| compound | space group | system | functional | remark | result | experiment |
|---|---|---|---|---|---|---|
| CsBiRe2O8 | P-3m1 | - | r²SCAN | - | density of states N(E) averaged over approximately EF ± 0.4 eV 0.479 states/eV per atom | - |
| MnCoPt3Ni3 | P-4m2 | - | PBEsol | - | magnetic moment per atom 0.04 μB per atom | - |
| beta-quartz SiO2 | - | uniaxial strain ε = -0.75% along [1-100] | PBEsol | - | atomic volume 13.8 Å³ per atom | unstrained SiO2 (P6222): volume 13.23 Å³/atom (diffraction) |
| SnPbGe2 | P3m1 | - | PBE+SOC | - | density of states N(E) averaged over approximately EF ± 0.2 eV 0.117 states/eV per atom | - |
| Fe4Co3Pd | Im-3m | uniaxial strain ε = +3% along [111] | SevenNet-l3i5 (machine-learned potential) | - | atomic volume 12.6 Å³ per atom | - |
| Cu2ZrP2 | P-3m1 | +1.6% biaxial strain in the (0001) plane | MACE-MPA-0 (machine-learned potential) | - | atomic volume 15.9 Å³ per atom | - |
| ordered Hf0.5Zr0.5S2 | P-4m2 | - | PBEsol | - | unit cell dimension a 4.352 Å; c lattice constant 6.304 Å; ρ_calc 5.534 g/cm3; average nearest-neighbor distance ⟨dNN⟩ 2.528 Å; shortest distance between zirconium and a neighbouring atom 2.531 Å | - |
| ordered Sn0.5Ge0.5Se | Pmc21 | - | rev-vdW-DF2 | - | calculated VBM–CBM gap 0.64 eV | - |
| Cd2ZnSe3 | I-4m2 | -3% biaxial strain in the (001) plane | PBE0@PBE | - | calculated VBM–CBM gap 2.13 eV | unstrained Cd2ZnSe3 (alloy, P63mc): band gap 1.99 eV (295 K, photoluminescence) |
| KLaTi2O6 | Amm2 | sheared by +3.6% between the [001] and [100] axes | PBE+U | - | effective mass of electrons 1.08 m_0 | - |
| Pb3Ge2Si | P3m1 | pressure: 1 GPa | PBE | - | ΔV/V -2.497 % | - |
| AuScH4 | Cmmm | - | LDA | doubtful: it includes the strain energy of another functional's geometry | formation enthalpy -0.20 eV per atom | - |
| SiC | P63/mmc | - | GLLB-SC | - | directionally averaged hole effective mass (harmonic mean) 0.732 m_0 | SiC (4H, P63mc): hole mass 1 m_e (density-of-states) |
| alpha-Sn | - | - | rSCAN | - | density of states N(E) averaged over approximately EF ± 0.2 eV 0.025 states/eV per atom | - |
| HfZrO4 | Pmmn | -0.5% uniaxial strain along [100] | SevenNet-0 (machine-learned potential) | - | atomic volume 11.5 Å³ per atom | - |
| ordered HgS0.5Se0.5 | P3m1 | uniaxial strain ε = +1.5% along [0001] | HSEsol | - | calculated VBM–CBM gap 0.00 eV | - |
| TiNF | F-43m | - | LDA | - | calculated VBM–CBM gap 1.49 eV | - |
| Ba2YCu5S6 | C2/m | -1.5% (100) biaxial strain | MACE-MPA-0 (machine-learned potential) | - | total energy per atom referenced to zero strain 3.295 meV per atom; average in-plane normal stress (+ tensile, − compressive) -1.731 GPa | - |
| Hf2ZrS6 | C2/m | -4.5% (001) biaxial strain | r²SCAN+D3(BJ)-ATM | without LO-TO splitting | top zone-centre optical mode 353 1/cm | - |
| ordered Hf0.25Ti0.75O2 | C222 | - | PBEsol | without LO-TO splitting | top zone-centre optical mode 833 1/cm | - |
| NiAgCuAl | F-43m | - | SevenNet-0 (machine-learned potential) | - | lowest optical phonon frequency at Γ (imaginary shown as negative) 133.9 1/cm | - |
| thortveitite-type Mn2V2O7 | - | - | PBE | - | unit cell dimension a 6.408 Å; unit cell dimension b 8.775 Å; c lattice constant 5.067 Å; ρ_calc 3.859 g/cm3; average nearest-neighbor distance ⟨dNN⟩ 1.812 Å; lattice parameter β (conventional cell) 102.0 degrees | a = 6.713, b = 8.725, c = 4.969 Å (beta, monoclinic, diffraction, on the paper's own axes), density 3.79 g/cm³ (thortveitite type, pycnometry) |
| Rb5Cl4I | P4/mmm | - | r²SCANh | - | calculated minimum direct band gap 5.028 eV | - |
| NiCoO2 | R-3m | - | PBE | - | average Fermi velocity 2.553 10⁵ m/s | - |